With PBEsol, we obtain for ordered Mg0.5Cd0.25Zn0.25Se in P4/mmm (-1.5% biaxial strain in the (110) plane) an energy relative to the unstrained structure of 3.869 meV/atom and a direction-averaged in-plane stress σip (positive for tension) of -2.090 GPa.

With PBEsol, we obtain for MoAs in P63/mmc an average volume per atom of 15.9 Å³/atom.

Calculations on Li2FeO3 in C2/m (-1% biaxial strain in the (001) plane) with PET-OMat-S (machine-learned potential) yield an energy relative to the unstrained structure of 1.511 meV/atom and a direction-averaged in-plane stress σip (positive for tension) of -2.788 GPa.

With revPBE, we obtain for FeGeSi in Fmmm (+3% biaxial strain in the (001) plane) a net magnetization of 0.00 μB/atom.

Calculations on Zr2CN in P4/mmm with PBE (remark: doubtful: it includes the strain energy of another functional's geometry) yield an enthalpy of formation of -1.40 eV atom⁻¹.

With PBE+D3, we obtain for AlBNAs in P-6m2 (-0.5% biaxial strain in the (0001) plane) (remark: doubtful) a directional harmonic mean hole mass ⟨1/mh*⟩⁻¹ of 0.219 m_e.

Calculations on ordered Hf0.2Zr0.4Ti0.4N in R3m (-1.5% biaxial strain in the (0001) plane) with MACE-MPA-0 (machine-learned potential) yield an average volume per atom of 10.9 Å³/atom.

Calculations on VNbO4 in Cmmm (-3% uniaxial strain along [100], other dimensions held) with PBEsol yield a near-Fermi-level density of states (DOS, window half-width ≈ 0.2 eV) of 0.629 states/eV per atom, a spin polarization near EF of 84.25 %, a maximum local spin moment of 1.476 μ_B, an energy relative to the unstrained structure of 17.82 meV/atom and a uniaxial tensile stress (negative in compression) of -17.17 GPa.

Calculations on MoSSe in P-6m2 with LDA yield an average volume per atom of 18.2 Å³/atom.

Calculations on YScAl2N4 in Pmm2 (-0.75% biaxial strain in the (100) plane) with LAK yield a directional harmonic mean hole mass ⟨1/mh*⟩⁻¹ of 0.445 m_e.

Calculations on MgHgBi in F-43m with r2SCAN+D3(BJ) (remark: doubtful) yield an average Fermi velocity of 8.202 10⁵ m/s.

With PBE, we obtain for tetragonal YOCl (+4.5% biaxial strain in the (110) plane) an average volume per atom of 18.4 Å³/atom. Experimentally, unstrained YOCl (P4/nmm) has a volume of 16.75 Å³/atom (diffraction).